DFT results

1. LaYTe3 (space group #62): r2SCAN+rVV10 mean atomic volume 32.0 Å3/atom
2. Mg2HfRh (space group #129): DFT (PBEsol) mean atomic volume 18.8 Å3/atom
3. Nb3Os2CuSn3 (space group #44): r2SCAN meta-GGA mean atomic volume 19.6 Å3/atom
4. TaSbO4 (space group #15): r2SCAN meta-GGA mean atomic volume 13.7 Å3/atom; vs experiment: TaSbO4 (Pnna): volume = 13.37 Å³/atom (diffraction)
5. Li3AgO2 (space group #45): r2SCAN meta-GGA mean atomic volume 10.5 Å3/atom
6. spinel ZnAl2Se4: r2SCAN+rVV10 mean atomic volume 21.0 Å3/atom; vs experiment: ZnAl2Se4 (I-4): volume = 23.58 Å³/atom (diffraction)
7. Sr3Sn4S7 (space group Cm): r2SCAN+rVV10 mean atomic volume 26.2 Å3/atom
8. CoCuGa2 (space group #225): r2SCAN meta-GGA mean atomic volume 12.4 Å3/atom
9. CdP2O6 (space group C2/c): r2SCAN+rVV10 mean atomic volume 13.3 Å3/atom; vs experiment: CdP2O6 (Pbca): volume = 12.86 Å³/atom (diffraction)
10. Pb2CuI5 (space group #156): r2SCAN+rVV10 mean atomic volume 37.9 Å3/atom
11. RbCaSb (space group #129): r2SCAN+rVV10 mean atomic volume 40.3 Å3/atom
12. LaHfTa5Mo3 (space group P4/nmm): r2SCAN meta-GGA mean atomic volume 19.3 Å3/atom